Compound; Symmetry; System; measured; Theory; Result
rhombohedral bismuth selenide; -; -0.5% uniaxial strain along [11-20]; unstrained Bi2Se3 (tetradymite, R-3m): band gap = 0.27 eV (298 K); HSE06+D3; "theoretical minimum vertical band gap 0.927 eV; strain energy E_s 0.162 meV/atom; axial stress under uniaxial loading (tensile positive) -0.336 GPa"
Cu2NiAl3; No. 123; -; -; r²SCAN; E_form -0.38 eV/atom
gallium(II) sulfide; No. 194; started as wurtzite; GaS (beta polytype, hexagonal, P63/mmc): band gap = 2.53 eV (300 K, photomodulated reflectance); HSE12; theoretical energy band gap 0.00 eV
Nb4W2CoPt; R-3m; -; -; GGA-PBEsol; cell volume per atom 15.9 A^3/atom